ordered MoS$_{0.5}$Se$_{1.5}$ in P3m1, trigonal, under biaxial strain of +0.75% in the (0001) plane by SevenNet-0+D3(BJ) (machine-learned potential) → volume 19.6 Å^3/atom
AlBN2 in P-6m2 by DFT-LDA → volume 11.8 Å^3/atom
In$_{3}$GaAsSb$_{3}$ in Amm2, orthorhombic by PET-MAD-S 1.6 (machine-learned potential) → volume 31.7 Å^3/atom
AgAlSeS in I2$_{1}$2$_{1}$2$_{1}$, orthorhombic by GGA-PBE → volume 23.4 Å^3/atom
Na$_{2}$TaNbO$_{6}$ in R-3, rhombohedral by GGA-PBE → volume 12.1 Å^3/atom
Mg$_{4}$SnSiO$_{8}$ in P3m1, trigonal, uniaxial [0001] strain of +0.5% by MACE-MPA-0 (machine-learned potential) → volume 11.8 Å^3/atom
Co$_{3}$NiSi$_{8}$ in R-3m, rhombohedral, under biaxial strain of +2% in the (0001) plane by GFN1-xTB (tight binding) → volume 14.2 Å^3/atom
ordered PbSi$_{1.5}$Ge$_{2.5}$ in R3m, rhombohedral by PET-MAD-S 1.6 (machine-learned potential) → volume 25.4 Å^3/atom
InAl$_{2}$Sb$_{3}$ in P3m1, trigonal by PET-OMAD-S (machine-learned potential) → volume 30.8 Å^3/atom
TiHfSi in P6$_{3}$/mmc, hexagonal by WC → volume 16.4 Å^3/atom
SmPtGa3 in I-4m2 by r²SCAN → volume 19.2 Å^3/atom
vanadyl trifluoride in Pnc2, orthorhombic, under biaxial strain of -1.5% in the (100) plane by PET-OMat-S+D3(BJ) (machine-learned potential) → volume 13.3 Å^3/atom [lab value: unstrained VOF3 (P21/c): volume = 13.02 Å³/atom (183 K, diffraction)]
barium titanium oxide in Amm2, orthorhombic, under biaxial strain of -2% in the (100) plane by rigid-ion Morse (force field) (remark: doubtful) → volume 12.6 Å^3/atom [lab value: unstrained BaTiO3 (Amm2): volume = 12.87 Å³/atom (diffraction)]
Cd3Hg2S2Te3 in Cm, -1.5% biaxial strain in the (001) plane by PBE+D3(BJ) → volume 30.9 Å^3/atom
Fe$_{4}$P in Pm-3m, cubic by PET-OMat-S (machine-learned potential) → volume 14.1 Å^3/atom
LiAu$_{3}$ in I4/mmm, tetragonal, under biaxial strain of +2.25% in the (001) plane by WC → volume 16.4 Å^3/atom [lab value: unstrained LiAu3 (Pm-3m): volume = 15.68 Å³/atom (diffraction)]
tetrataenite (NiFe), uniaxial [100] strain of +1% by MACE-MPA-0 (machine-learned potential) → volume 11.4 Å^3/atom [lab value: unstrained NiFe (P4/mmm): volume = 11.49 Å³/atom (diffraction)]
rutile stannic oxide, uniaxial [100] strain of -1% by MACE-MPA-0 (machine-learned potential) → volume 12.5 Å^3/atom [lab value: unstrained SnO2 (P42/mnm): volume = 11.97 Å³/atom (diffraction)]
Hf3Zr2O4N in R3m by GGA-PBEsol → volume 11.6 Å^3/atom
MnP-type NiSi in Pnma, +2.4% biaxial strain in the (100) plane by PET-OMAD-S (machine-learned potential) → volume 12.1 Å^3/atom [lab value: unstrained NiSi (Pnma): volume = 12.15 Å³/atom (diffraction)]
Mg$_{2}$Zn$_{2}$S$_{3}$Se in P1, triclinic, ordered Cm structure with 58% unlike-atom pairs by GGA-PBEsol → volume 22.2 Å^3/atom
BiSb3Te6 in R3m, -3.6% uniaxial strain along [1-100] by PBE+D3 → volume 33.1 Å^3/atom
CoNi$_{2}$GeAl$_{2}$ in P4mm, tetragonal, uniaxial [110] strain of -1.2% by GGA-PBE → volume 12.2 Å^3/atom
MnCoNi2 in Pmmm, +0.5% uniaxial strain along [100] by GGA-PBEsol → volume 10.7 Å^3/atom
ScGaSe2Te in R3m by r2SCAN+rVV10 → volume 25.1 Å^3/atom
CaCuO2 in P4/mmm by PET-OMat-S (machine-learned potential) → volume 12.0 Å^3/atom
InGaO$_{3}$ in R3c, rhombohedral, under biaxial strain of +2% in the (10-10) plane by MACE-MPA-0 (machine-learned potential) → volume 11.7 Å^3/atom [lab value: unstrained InGaO3 (P63/mmc): volume = 11.42 Å³/atom (diffraction)]
MgSnO$_{2}$ in P2$_{1}$/m, monoclinic by MACE-MPA-0 (machine-learned potential) → volume 16.6 Å^3/atom
TiO2(B) in C2/m, +0.75% biaxial strain in the (100) plane by GFN1-xTB (tight binding) → volume 10.7 Å^3/atom [lab value: unstrained TiO2 (P42/mnm): volume = 10.40 Å³/atom (diffraction)]
GeSiCSn in P3m1, at 16 GPa by GGA-PBEsol → volume 15.9 Å^3/atom
Fe$_{3}$CoPt$_{4}$Mn$_{4}$ in Pmm2, orthorhombic by PET-OMat-S (machine-learned potential) → volume 13.3 Å^3/atom
BaSr$_{2}$Nb$_{3}$O$_{9}$ in P-3m1, trigonal by SevenNet-0 (machine-learned potential) → volume 13.9 Å^3/atom